Simulation summary

K2TaNbO6 in C2, no. 5; HSE06@PBE; computed lowest direct band-gap energy E_dir 5.905 eV
FeSi-type RuSi in P213, no. 198; DFT-LDA; computed lowest direct band-gap energy E_dir 0.318 eV [lab value: band gap 0.26 eV (electrical transport)]
cassiterite (SnO2); GW (G0W0 from LDA); computed lowest direct band-gap energy E_dir 2.698 eV [lab value: band gap 3.6 eV (rutile, single crystal)]
ordered Ga1.5Al0.5O3 in Cm, no. 8, +1% biaxial strain in (100), no Poisson relaxation; PBE+SOC; computed lowest direct band-gap energy E_dir 2.261 eV [lab value: Ga1.5Al0.5O3 (alloy, monoclinic beta, C2/m): band gap 5.15 eV (film, XPS energy loss onset)]